Simulation summary

Sn4Se5Te3 in Pm, keeping the W4Se5Te3 lattice; rev-vdW-DF2; mean nearest-neighbour (NN) spacing 2.708 Å; average Sn-site bond length (6 nearest neighbors) 2.929 Å
SrMgS2 in P4/mmm; PET-MAD-S 1.6 (machine-learned potential); cell volume per atom 23 Å^3/atom
2H-elemental silicon, +2.4% biaxial strain parallel to (0001); HSE06; calculated band gap 0.9 eV; vs measured: unstrained Si (4-layer polytype, P63/mmc): band gap = 1.2 eV (optical transmission)
tetragonal cuprous mercuric iodide; MACE-MPA-0 (machine-learned potential); cell volume per atom 35 Å^3/atom; vs measured: volume = 32.45 Å³/atom (diffraction)
ZnGeN2 (zinc germanium dinitride) in R3m; PBEsol; bulk modulus K 163 GPa
PtAu in R-3m; LDA; C13 196.3 GPa; C33 330.2 GPa; C44 34.10 GPa
TiNiP in Pnma; PBE; unit-cell parameter a 6.059 Å; b-axis length 3.568 Å; c lattice constant 6.929 Å
BaSb2 in Cmmm; PBEsol; cell volume per atom 36 Å^3/atom; vs measured: BaSb2 (P21/m): volume = 34.73 Å³/atom (293 K, diffraction)
La2FeScO6 in R-3, +3% uniaxial strain along [0001], other dimensions held; PBE (remark: doubtful: the cells may be in different spin or electronic states, so their differences needn't come from the stated change); near-Fermi-level density of states (DOS, window half-width ≈ 0.2 eV) 0.832 states/eV per atom; degree of spin polarisation around E_F -17.20 %; largest single-site spin moment (m_max) 2.259 Bohr magnetons; total energy per atom referenced to zero strain 34.67 meV atom⁻¹; σ_uniaxial (tensile > 0) 4.353 GPa
CsYO2 in P63/mmc; PBEsol; unit-cell parameter a 3.501 Å; c lattice constant 13.49 Å; ρ_calc 5.886 g/cm³; mean nearest-neighbour (NN) spacing 2.489 Å; shortest Cs–neighbor distance in the first coordination shell 3.030 Å; maximum first-shell bond length around cesium 3.030 Å
Ba2ZrTiO6 in P4/mmm, +1.5% biaxial strain parallel to (001); PBE; m_e* 0.65 m₀
GaAlAsSb in P3m1; LDA; arithmetic mean of the Voigt and Reuss shear moduli 35.67 GPa; VRH-averaged elastic modulus E 90.26 GPa; C11 117.9 GPa; C12 43.09 GPa; C13 29.94 GPa
Ta3WN4 in Imm2, -2% biaxial strain parallel to (010); r²SCAN; unit-cell parameter a 2.872 Å; b-axis length 11.62 Å; c lattice constant 4.957 Å; ρ_calc 15.71 g/cm³; mean nearest-neighbour (NN) spacing 2.194 Å; shortest Ta–neighbor distance in the first coordination shell 2.189 Å
SnGeSSe, 2D sheet; PBEsol (remark: doubtful: the k-points may have missed a band edge, or a crossing of bands); conduction band minimum below the vacuum level 3.8 eV
MnCdTe2 in P-3m1; PBE (remark: doubtful); degree of spin polarisation around E_F 9.16 %
Cu2InAlO4 in C2/m, (001)-plane biaxial strain: +1%, cell clamped out of plane; RPBE; total energy per atom referenced to zero strain 2.599 meV atom⁻¹; average in-plane stress (tensile positive) 3.198 GPa
LiNbO3 in Cmcm; PBEsol (remark: doubtful: it includes the strain energy of another functional's geometry); E_f -2.5 eV/atom; vs measured: LiNbO3 (hexagonal, R3c): formation enthalpy = -1365.2 kJ/mol (298 K)
Ga3PAs2 in Imm2, shear strain of +3.38% between the [010] and [100] directions; HSE06@PBE; calculated band gap 1.6 eV
Na6AsPS4Se4 in P1, -1% biaxial strain in the (001) plane; HSE06@PBE; calculated minimum direct energy gap 1.928 eV
HfPtSe4 in P2/m, +1.5% biaxial strain in the (100) plane; PET-OMat-S+D3(BJ) (machine-learned potential); cell volume per atom 23 Å^3/atom
Ge2Si3 in R3m, +2.4% biaxial strain parallel to (0001); MACE-MPA-0 (machine-learned potential); cell volume per atom 22 Å^3/atom
Co3NiTi2 in Amm2; PBEsol; E_f -0.3 eV/atom
Ti4CoNi3Si4 in Pm; SCAN; near-Fermi-level density of states (DOS, window half-width ≈ 0.4 eV) 0.569 states/eV per atom
ZrTi5N6 in C2/m, -1.2% uniaxial strain along [100]; GFN1-xTB (tight binding); total energy per atom referenced to zero strain 1.159 meV atom⁻¹; σ_uniaxial (tensile > 0) -3.757 GPa